{"formula": "RbCrCl3", "sg": "Pm-3m, #221", "xc": "GGA-PBE", "average volume per atom [Å³ per atom]": 25.2}
{"formula": "Rb2HgSnTe4", "sg": "I-42m", "xc": "GGA-PBE", "average volume per atom [Å³ per atom]": 38.7, "measured": "volume 35.31 Å³/atom (100 K, diffraction)"}